Simulation summary

DFT-PBEsol predicts that a two-dimensional crystal of BiSnSbTe4 (No. 160) (2 monolayers) has a theoretical electronic band gap of 0.41 eV.
DFT-PBE gives the (11-20) surface plane of titanium niobium carbide TiNbC (No. 156) (4.6 Å thick) a mean nearest-neighbour distance of 2.049 Å, a slab thickness d between the centres of the outermost atoms of 2.989 Å and a min. internuclear distance of 2.010 Å.
DFT-PBEsol gives zinc incorporated on the aluminum sublattice (Zn_Al) (site 1 of 3) in indium gallium aluminum nitride InGa2Al3N6 (No. 156) (1 in every 9 substituted) a ΔE_sub of 4.15 eV.
When Sb2Se3 (Pnma) is measured, a = 11.781, b = 3.977, c = 11.631 Å (powder X-ray diffraction, on the paper's own axes) and the density is 5.81 g/cm³ (300 K). rev-vdW-DF2 gives orthorhombic Sb2Se3 (Pnma) a length of lattice vector a of 11.90 Å, a lattice parameter b of 4.019 Å, a cell parameter along the c axis of 11.45 Å, a crystal density of 5.827 g/cm^3, a mean nearest-neighbour distance of 2.701 Å and a mean interlayer d-spacing of 5.949 Å.